Calculated properties

crystal & symmetry & system & observed & method & remark & result \\
\hline
monoclinic Mo3Ge4Si2 & #12 & germanium-site arsenic (As_Ge) (next to 3 Ge, 5 Mo and 2 Si), 1 out of 12 & - & r²SCAN & - & density of states within about 0.4 eV of the Fermi level 0.186 states/eV per atom \\
tetragonal BaPt4Al4 & #87 & - & - & BEEF-vdW & - & density of states within about 0.2 eV of the Fermi level 0.361 states/eV per atom \\
rhombohedral cobalt(II) titanate & #148 & - & - & r²SCAN & - & net magnetic moment 0.6 μB/atom \\
trigonal Ba2NiF6 & #164 & - & - & PBEsol & without LO-TO splitting & highest zone-center phonon frequency 452 cm-1 \\
orthorhombic potassium octahydrotriborate & #63 & - & a = 7.426, b = 8.081, c = 8.196 Å (298 K, diffraction, on the paper's own axes) & r²SCAN & doubtful & lattice constant a 7.186 Å \\
monoclinic silver chromium thiophosphate & #13 & nanosheet, number of layers: 1 & - & HSE03 & not the ground state; doubtful & hole mass (harmonic mean over directions) 3.241 m_e \\
tetragonal Fe5PtPd4 & #123 & - & - & HISS & - & density of states within about 0.2 eV of the Fermi level 0.315 states/eV per atom; spin polarisation near the Fermi level -41.19 %; largest spin moment on one atom 3.519 μB \\
Ba2MgAsSb & - & film with its surfaces parallel to the (100) planes, approximately 10 Å thick, indexed in the ordered unit cell, with Sr on the outermost Ba sites & - & PBEsol+D3(BJ) & - & electron affinity 2.4 eV \\
orthorhombic La2GeS5 & #55 & - & - & r²SCAN & - & lattice constant a 8.014 Å; lattice constant b 11.08 Å; lattice constant c 3.937 Å \\
Cs2CaZn2Se4 & C2/m & - & - & PET-OMAD-S+D3(BJ) (machine-learned potential) & - & formation energy -1.2 eV/atom \\
Nb2CuC MAX phase & - & - & - & HSE06 & - & density of states within about 0.2 eV of the Fermi level 0.529 states/eV per atom \\
trigonal W3IrPtAl3 & #143 & - & - & PET-OMAD-S (machine-learned potential) & - & volume 15 Å³/atom \\
cubic Tl2VCl6 & #225 & - & - & PBEsol & - & volume 24 Å³/atom \\
tetragonal MnPd6Al & #123 & neutral manganese on the palladium site (Mn_Pd) (next to 4 Mn and 8 Pd), supercell of 32 atoms & - & r²SCAN & - & density of states within about 0.4 eV of the Fermi level 0.647 states/eV per atom; spin polarisation near the Fermi level 1.33 %; net spin moment of the cell 22.8 μB; largest spin moment on one atom 4.214 μB \\
tetragonal Sr2RhPtN & #123 & - & - & r²SCAN & - & formation energy -0.7 eV/atom \\
Sr4Cu2Al3 & C2/m & (110) surface, 11.7 Å film & - & r2SCAN+SOC & doubtful: it includes the strain energy of another functional's geometry & surface energy 0.8 J/m2 \\